DFT results

| Compound | Symmetry | Case | Theory | Remark | Result | observed |
|---|---|---|---|---|---|---|
| Ca4N2BrI | R-3m | - | DFT (r2SCAN) | - | lattice constant a 3.755 Å; lattice constant c 42.35 Å; density 3.805 g/cm³; mean distance to the nearest neighbour 2.655 Å | - |
| B19 MoIr | Pmma | -1% equibiaxial strain in (001) | DFT-PBEsol | - | lattice constant a 4.365 Å; lattice constant b 2.718 Å; lattice constant c 4.828 Å; density 16.71 g/cm³; mean distance to the nearest neighbour 2.680 Å; shortest distance from Ir to its first shell of neighbours 2.680 Å | MoIr (Pmma): a = 4.429, b = 2.752, c = 4.804 Å (diffraction, on the paper's own axes) |
| LaScTa2O8 | C2 | -1% equibiaxial strain in (100) | DFT (r2SCAN) | - | lattice constant a 6.969 Å; lattice constant b 10.90 Å; lattice constant c 4.985 Å; density 7.596 g/cm³; mean distance to the nearest neighbour 1.966 Å; shortest distance from Sc to its first shell of neighbours 2.161 Å | - |
| gamma-titanium aluminide | - | - | DFT (r2SCAN) | - | lattice constant a 2.815 Å; lattice constant c 4.054 Å; density 3.870 g/cm³; mean distance to the nearest neighbour 2.815 Å; shortest distance from Al to its first shell of neighbours 2.815 Å; longest distance from Al to its first shell of neighbours 2.841 Å | TiAl (L1_0, P4/mmm): density 3.89 g/cm³; TiAl (tetragonal P4/mmm): a = 2.826, c = 4.074 Å (phase in multiphase Dy-doped Ti-Al alloy, XRD Rietveld refinement) |
| PtAuCuIn | F222 | - | DFT-PBEsol | - | lattice constant a 5.629 Å; lattice constant b 5.631 Å; lattice constant c 7.953 Å; density 15.03 g/cm³; mean distance to the nearest neighbour 2.813 Å; mean distance from Pt to its 12 nearest neighbours 2.814 Å | - |
| KHg2AlS4 | I222 | at a pressure of 1.5 GPa | DFT (r2SCAN) | - | lattice constant a 6.447 Å; lattice constant b 7.437 Å; lattice constant c 8.219 Å; density 5.018 g/cm³; mean distance to the nearest neighbour 2.418 Å; shortest distance from Al to its first shell of neighbours 2.257 Å | - |
| NiAs-type VP | P63/mmc | started as NiAs type | DFT (r2SCAN) | - | lattice constant a 3.149 Å; lattice constant c 6.186 Å; density 5.120 g/cm³; mean distance to the nearest neighbour 2.387 Å; shortest distance from V to another atom 2.387 Å | a = 3.18 Å (NiAs type), density 5 g/cm³ (specific gravity) |
| In2GaN3 | P-3m1 | -0.75% uniaxial deformation along [0001] | DFT (r2SCAN) | - | lattice constant a 3.201 Å; lattice constant c 7.797 Å; density 8.195 g/cm³; mean distance to the nearest neighbour 2.237 Å; shortest distance from N to its first shell of neighbours 2.180 Å; longest distance from N to its first shell of neighbours 2.309 Å | - |
| NiPtPd8Bi2 | C2/m | at 3 GPa | DFT (r2SCAN) | - | lattice constant a 9.289 Å; lattice constant b 8.498 Å; lattice constant c 4.884 Å; density 13.35 g/cm³; mean distance to the nearest neighbour 2.770 Å; shortest distance from Ni to its first shell of neighbours 2.763 Å | - |
| HfZrN2O | I4mm | at a pressure of 6 GPa | DFT (r2SCAN) | - | lattice constant a 3.946 Å; lattice constant c 10.88 Å; density 6.151 g/cm³; mean distance to the nearest neighbour 2.005 Å; shortest distance from O to its first shell of neighbours 1.925 Å; longest distance from O to its first shell of neighbours 1.943 Å | - |
| InAlN2 | P3m1 | +1.6% uniaxial strain along [1-100] | DFT (r2SCAN) | - | lattice constant a 3.344 Å; lattice constant c 5.440 Å; density 5.409 g/cm³; mean distance to the nearest neighbour 1.953 Å; shortest distance from Al to its first shell of neighbours 1.860 Å; longest distance from Al to its first shell of neighbours 2.008 Å | - |
| Sb2Se2S | C2/m | - | r2SCAN+D3(BJ) | - | lattice constant a 6.892 Å; lattice constant b 3.978 Å; lattice constant c 9.794 Å; density 5.515 g/cm³; mean distance to the nearest neighbour 2.799 Å; mean distance from S to its 6 nearest neighbours 2.892 Å | - |
| CuIn | P6_3/mmc | +3% uniaxial deformation along [1-100] | DFT (r2SCAN) | - | lattice constant a 4.249 Å; density 7.929 g/cm³; mean distance to the nearest neighbour 2.583 Å; longest distance from Cu to its first shell of neighbours 2.721 Å; mean transverse strain -1.250 % | - |
| Cd2HgTe3 | Cmc2_1 | - | DFT (r2SCAN) | - | lattice constant a 13.90 Å; lattice constant b 8.025 Å; lattice constant c 7.607 Å; density 6.326 g/cm³; mean distance to the nearest neighbour 2.839 Å | - |
| Cs2SrH4 | I4/mmm | - | hybrid DFT (HSE06) | - | lattice constant a 4.833 Å; lattice constant c 15.81 Å; density 3.215 g/cm³; mean distance to the nearest neighbour 2.625 Å | - |
| CrFe2Rh | I4/mmm | - | DFT-PBEsol | doubtful | lattice constant a 3.607 Å; lattice constant c 7.261 Å; density 9.374 g/cm³; mean distance to the nearest neighbour 2.550 Å | - |
| W3Rh5 | Amm2 | at 4.5 GPa | DFT (r2SCAN) | - | lattice constant a 4.371 Å; lattice constant b 5.440 Å; lattice constant c 9.519 Å; density 15.64 g/cm³; mean distance to the nearest neighbour 2.684 Å; shortest distance from W to its first shell of neighbours 2.679 Å | - |
| ScPtPdIn | Imm2 | - | DFT (r2SCAN) | - | lattice constant a 4.617 Å; lattice constant b 4.620 Å; lattice constant c 6.544 Å; density 10.97 g/cm³; mean distance to the nearest neighbour 2.829 Å; mean distance from Sc to its 8 nearest neighbours 2.830 Å | - |
| MgHg4STe4 | Imm2 | -1% uniaxial deformation along [001] | DFT (r2SCAN) | - | lattice constant a 4.568 Å; lattice constant b 4.593 Å; lattice constant c 31.21 Å; density 6.945 g/cm³; mean distance to the nearest neighbour 2.740 Å; shortest distance from Hg to its first shell of neighbours 2.654 Å | - |
| chalcopyrite cadmium germanium phosphide | - | - | DFT (r2SCAN) | - | lattice constant a 5.760 Å; lattice constant c 10.83 Å; density 4.565 g/cm³; mean distance to the nearest neighbour 2.394 Å; mean distance from P to its 4 nearest neighbours 2.450 Å | a = 5.741, c = 10.775 Å (chalcopyrite, 298 K), density 4.48 g/cm³ (chalcopyrite) |
| Al3GaPAsSb2 | Amm2 | - | DFT (r2SCAN) | - | lattice constant a 4.150 Å; lattice constant b 8.293 Å; lattice constant c 11.75 Å; density 4.106 g/cm³; mean distance to the nearest neighbour 2.490 Å | - |
| HfV3P2 | I4mm | - | DFT (r2SCAN) | - | lattice constant a 3.552 Å; lattice constant c 13.27 Å; density 7.802 g/cm³; mean distance to the nearest neighbour 2.501 Å | - |
| WC-type niobium nitride | - | - | DFT-PBEsol | - | lattice constant a 2.935 Å; lattice constant c 2.857 Å; density 8.331 g/cm³; mean distance to the nearest neighbour 2.216 Å; mean distance from Nb to its 6 nearest neighbours 2.216 Å | a = 2.95, c = 2.772 Å (WC type, N-deficient, NbN0.80-NbN0.90); NbN (fcc, Fm-3m): density 8.41 g/cm³ (from lattice parameter) |
| BeAg2GeTe3Se | P1 | - | hybrid DFT (HSE06) | - | lattice constant a 6.158 Å; lattice constant b 6.255 Å; lattice constant c 7.102 Å; density 5.784 g/cm³; mean distance to the nearest neighbour 2.451 Å; shortest distance from Ag to its first shell of neighbours 2.682 Å | - |
| In3NAs2 | P3m1 | - | DFT (r2SCAN) | - | lattice constant a 4.051 Å; lattice constant c 20.11 Å; density 5.906 g/cm³; mean distance to the nearest neighbour 2.416 Å | - |
| AlNb2Mo3 | P2/m | - | DFT-PBEsol | - | lattice constant a 4.383 Å; lattice constant b 3.269 Å; lattice constant c 7.003 Å; density 8.720 g/cm³; mean distance to the nearest neighbour 2.715 Å; mean distance from Mo to its 8 nearest neighbours 2.745 Å | - |
| half-Heusler TiPdGe | - | - | DFT-PBEsol | - | lattice constant a 5.884 Å; density 7.399 g/cm³; mean distance to the nearest neighbour 2.548 Å | - |
| Sc2ZrIn | P4/mmm | +2% equibiaxial strain in (001) | DFT (r2SCAN) | - | lattice constant a 3.410 Å; lattice constant c 8.040 Å; density 5.256 g/cm³; mean distance to the nearest neighbour 3.119 Å; shortest distance from Sc to its first shell of neighbours 3.098 Å; longest distance from Sc to its first shell of neighbours 3.410 Å | - |
| Sr2Mg2PdPtSi4 | C222 | +2.25% biaxial strain in the (100) plane | DFT (r2SCAN) | - | lattice constant a 5.933 Å; lattice constant b 11.05 Å; lattice constant c 6.149 Å; density 5.252 g/cm³; mean distance to the nearest neighbour 2.666 Å; shortest distance from Mg to its first shell of neighbours 2.625 Å | - |
| BaSr3Co2Pd2N2 | Fmmm | - | DFT (r2SCAN) | - | lattice constant a 6.976 Å; lattice constant b 10.80 Å; lattice constant c 11.06 Å; density 6.045 g/cm³; mean distance to the nearest neighbour 2.435 Å; shortest distance from Ba to its first shell of neighbours 2.828 Å | - |
| Na2TlInBr4 | P2/m | - | hybrid DFT (HSE06) | - | lattice constant a 7.691 Å; lattice constant b 4.440 Å; lattice constant c 7.987 Å; density 4.402 g/cm³; mean distance to the nearest neighbour 3.116 Å; β of the conventional cell 108.7 ° | - |
| β-aluminum titanate | Cmcm | - | DFT (r2SCAN) | - | lattice constant a 3.592 Å; lattice constant b 9.347 Å; lattice constant c 9.671 Å; density 3.720 g/cm³; mean distance to the nearest neighbour 1.849 Å; shortest distance from Ti to its first shell of neighbours 1.832 Å | a = 3.593, b = 9.431, c = 9.637 Å (orthorhombic pseudobrookite type, powder, 300 K, Cmcm setting, time-of-flight neutron diffraction, on the paper's own axes), density 3.77 g/cm³ (theoretical density) |